Calculated properties

PBE0 run on MnCdSe2 (Pm, No. 6), (100) biaxial strain, ε_∥ = +3%, ε_⊥ = 0 finished: largest spin moment on one atom = 4.515 μB
DFT-LDA run on YBr (P-3m1), on the lattice of YI finished: density of states within about 0.2 eV of the Fermi level = 1.576 states/eV per atom, mean Fermi velocity = 1.715 10⁵ m/s
DFT (PBE) run on Ba3Ti2SnO9 (Cmmm) (remark: doubtful) finished: electron effective mass = 1.60 m_e
DFT (PBEsol) run on akimotoite (MgSiO3) (R-3, No. 148) finished: volume = 8.9 Å³/atom [experiment: volume = 8.75 Å³/atom (diffraction)]